Simulation summary

Crystal & Symmetry & System & Functional & Remark & Elastic Debye temperature [K] & lab value \\
\hline
Mg3BeS2Te2 & R3m & - & SG4 & - & 253.9 & - \\
MoCr4Ti2Ta & Pmmm & - & GGA-PBEsol & - & 344.8 & - \\
MnCs2F4 & I4/mmm & - & HSEsol & - & 224.6 & - \\
TiTaCo5Pt & Pmm2 & - & r²SCAN & - & 500.9 & - \\
AlCdPTe & R3m & - & GGA-PBEsol & - & 258.7 & - \\
MgScTa & I4mm & - & r²SCAN & - & 287.1 & - \\
LaVNO & P4/mmm & - & PET-OMat-S (machine-learned potential) & - & 439.3 & - \\
V3Ta5N6 & C2/m & - & r²SCAN & - & 548.6 & - \\
ZnAg2Si2 & C2/m & - & LDA & - & 276.9 & - \\
TiSn2 & Fddd & on the lattice of MoSn2 & r²SCAN & - & 292.1 & - \\
ZnCd2Mg3S6 & P3m1 & - & r²SCAN & - & 291.4 & - \\
MgAu3 & I4/mmm & - & r²SCAN & - & 187.7 & - \\
BiYRb2S4 & P2/m & - & GGA-PBEsol & - & 263.1 & - \\
Sn2CdMgCs4 & C2/m & - & r²SCAN & - & 103.2 & - \\
SnZnRb2Te4 & I-42m & - & GGA-PBEsol & - & 141.9 & - \\
Mg4SeSTe2 & Aem2 & - & r²SCAN & - & 242.2 & - \\
Li2SrSe2 & P-3m1 & - & GGA-PBEsol & - & 311.3 & - \\
Ta4IrZn3 & Pmmm & - & r²SCAN & - & 305.0 & - \\
HfZrSr2O6 & C2/m & - & GGA-PBEsol & - & 496.4 & - \\
AlLu4SiNO8 & P21/c & - & r²SCAN & - & 432.2 & - \\
AuKH3 & I4/mmm & - & vdW-DF2 & - & 191.5 & - \\
TaTiScO6 & P-31c & - & GGA-PBEsol & - & 575.9 & - \\
SnNiMn & Cmcm & - & PET-OMat-S (machine-learned potential) & - & 236.4 & - \\
PbHOBr & P63mc & - & GGA-PBEsol & - & 169.7 & - \\
MgBeGe2P4 & I-4 & - & r²SCAN & - & 475.5 & - \\
YAuO2 & R-3m & - & SevenNet-l3i5 (machine-learned potential) & - & 228.4 & - \\
zinc-blende SrO & F-43m & - & rigid-ion Morse (force field) & - & 142.2 & SrO (rock salt, Fm-3m): Debye temperature 437.8 K (298 K, from elastic constants, Hill average of single-crystal elastic constants, ultrasonic pulse) \\
InScZnO4 & R3m & - & GGA-PBEsol & - & 449.6 & - \\
V3Ge & Cmcm & - & r²SCAN & - & 470.3 & V3Ge (Pm-3n): Debye temperature 471 K (single crystal, 295 K, from elastic constants, ultrasonic pulse) \\
SnFeLaBaO6 & Pc & - & r²SCAN & not the ground state & 467.8 & - \\
Ga2TiCd & P4/mmm & - & WC & - & 353.6 & - \\
Cu3NbSeTe3 & R3m & - & GGA-PBEsol & - & 222.2 & - \\